Simulation summary

According to TPSS, Sr5Sb3O12 [P-1] (remark: doubtful: it includes the strain energy of another functional's geometry) has an E_f of -2.30 eV/atom.
At the DFT (PBEsol) level, the (100) surface of PdNiGe2 [Pmn21] (3.5 Å film) shows a mean NN distance of 2.441 Å, a geometric slab thickness excluding atomic radii of 2.691 Å and a shortest interatomic distance of 2.441 Å.
At the DFT (PBEsol) level, ordered CoSi0.25Ge0.75 [Cm] (remark: without LO-TO splitting) shows a maximum zone-center phonon frequency (no LO-TO splitting) of 441 cm-1.
According to r²SCAN+rVV10, the (0 0 1) surface of ordered SrHf0.5Zr0.5O3 [P2_1/c] (5.9 Å film) (remark: doubtful: it includes the strain energy of another functional's geometry) has a surface energy σ of 1.42 J/m^2.
At the DFT (PBE) level, Al7Ga2P3As6 [Cm] shows an enthalpy of mixing ΔH_mix from the P3m1 end members Ga3PAs2 and Al3PAs2 of 4.098 meV per atom.
According to PBE+D3(BJ), the (11-20) surface of wurtzite CuCl [P6_3mc] (7.4 Å film) has an EA of 3.90 eV.
At the PET-MAD-S 1.6 (machine-learned potential) level, the (0 0 1) surface of WMo2 [Fmmm] (6.7 Å film) shows a surface energy σ of 3.01 J/m^2.
At the DFT-LDA level, a sheet of 3R-MoSe2 (3 layers) shows a hole effective mass (harmonic mean over directions) of 0.943 m_0.
At the DFT (PBE) level, ZnSc2N2F2 [F-43m] shows a polycrystalline shear modulus in the Voigt-Reuss-Hill approximation of 37.17 GPa, a Young's modulus E in the Hill approximation of 98.95 GPa, an elastic stiffness coefficient c11 of 130.3 GPa, an elastic stiffness coefficient c12 of 81.35 GPa, an elastic stiffness coefficient c44 of 49.16 GPa and an ω_max(Γ) of the simulation cell of 651.9 cm-1.
According to DFT-LDA, SnGe2O6 [C2] has a polycrystalline shear modulus in the Voigt-Reuss-Hill approximation of 16.67 GPa, a Young's modulus E in the Hill approximation of 43.46 GPa, an ω_max(Γ) of the simulation cell of 871.2 cm-1, a VRH Poisson's ratio of 0.304, an aggregate compressional wave velocity VP of 3.496 km/s and a vt (polycrystal) of 1.856 km/s.
At the r²SCAN+rVV10 level, the (101) surface of tetragonal TlInTe2 [I4/mcm] (10.9 Å film) shows a VBM depth below vacuum of 5.09 eV.
At the PBE+D3(BJ) level, a sheet of ScSbSe2Te [R3m] (2 layers) (remark: doubtful) shows a work function of 6.07 eV.
According to r²SCAN+D3(BJ), Si2CSn [I-42d] has a polycrystalline shear modulus in the Voigt-Reuss-Hill approximation of 80.28 GPa, a Young's modulus E in the Hill approximation of 196.5 GPa, an elastic stiffness coefficient c11 of 209.5 GPa, an elastic stiffness coefficient c12 of 63.55 GPa, an elastic stiffness coefficient c13 of 87.22 GPa and an elastic stiffness coefficient c33 of 172.4 GPa.
According to DFT-LDA, NbSnS4 [P-3m1] has an E_f of -0.83 eV/atom.
At the r²SCAN+D4 level, a sheet of Sb2S3 [Pnma] (2 layers) shows a VBM depth below vacuum of 5.51 eV.
At the optB88-vdW level, ordered PtSSe0.5Te0.5 [Pm] shows an electronic DOS in a window of about ±0.4 eV centered on the Fermi energy of 0.259 states/eV per atom.
At the DFT (PBE) level, a neutral C vacancy (site 1 of 2) in Si6C5Ge [P31m] (36-atom cell, from the pure elements) shows a defect formation enthalpy ΔHf of 3.83 eV.
At the BLYP level, a neutral V_O center (site 2 of 4) in Hf2TiSiO8 [Cmm2] (24-atom cell, from the pure elements) (remark: doubtful: it includes the strain energy of another functional's geometry) shows a defect formation enthalpy ΔHf of 5.77 eV.
According to HSE06@PBE, the (0 1 0) surface of α-HGaO2 [Pnma] (4.5 Å film) has a calculated band gap of 4.57 eV. Experiment gives HGaO2 (α, Pnma) an optical gap of 5.27 eV (direct allowed transition, sol-gel dip-coated film on quartz, UV-VIS absorption).
At the DFT (PBE) level, a neutral Lu_Al center in LuYAl2O6 [Imm2] (40-atom cell) (remark: doubtful) shows a calculated largest Eg near the Fermi energy of 4.199 eV and a calculated energy gap between occupied and unoccupied states of 4.199 eV.
At the DFT (PBE) level, a Mo_Nb center in C11b NbSi2 (1 in 9) (remark: doubtful: it includes the strain energy of another functional's geometry) shows a substitutional energy of -0.15 eV.
At the r²SCAN+rVV10 level, gray As [R-3m] shows an atomic volume of 21.9 Å³/atom. Experimentally, As (R-3m) has a volume of 21.52 Å³/atom (299 K, diffraction).
At the PET-OMAD-S+D3(BJ) (machine-learned potential) level, a sheet of In2TeSe [R3m] (1 layer) shows an E_f of -0.19 eV/atom.
According to r2SCAN meta-GGA, ordered Hf0.5Ti0.5O2 [P2/c] has an E_f of -3.53 eV/atom. Experiment gives HfTiO4 (orthorhombic alpha-PbO2 type, disordered, Pbcn) a formation enthalpy of -2034 kJ/mol (powder, 298 K, oxide-melt solution calorimetry with tabulated oxide enthalpies).
According to DFT (PBE), Al4N3F3 [C2] has a vt (polycrystal) of 4.969 km/s and a θD from elastic constants of 761.4 K.
According to DFT-LDA, ScTaFeCo [P4mm] has an electronic DOS in a window of about ±0.2 eV centered on the Fermi energy of 0.901 states/eV per atom, an average band velocity magnitude at EF of 2.626 10⁵ m/s, a spin polarization around the Fermi energy of 12.81 % and a largest local spin magnetic moment μ_spin of 0.438 Bohr magnetons.
At the DFT (PBE) level, CdInGaSe4 [I-4] shows an electron band mass of 0.12 m_0.
According to TPSS, TiTa3Al2C2 [P3m1] has an electronic DOS in a window of about ±0.4 eV centered on the Fermi energy of 0.327 states/eV per atom.
According to DFT-LDA, ordered CdSe0.25S0.5Te0.25 [Pm] has a calculated band gap of 0.31 eV.
According to revTPSS, Ni3Pt5GeSi3 [Pm] (remark: doubtful: it includes the strain energy of another functional's geometry) has an E_f of -0.51 eV/atom.
At the DFT-LDA level, MnRhP4 [P2/m] shows a shortest interatomic distance of 2.190 Å.
At the DFT (PBE) level, the (001) surface of diamond-cubic Ge [Fd-3m] (8.6 Å film, hydrogen-capped) shows an EA of 3.78 eV.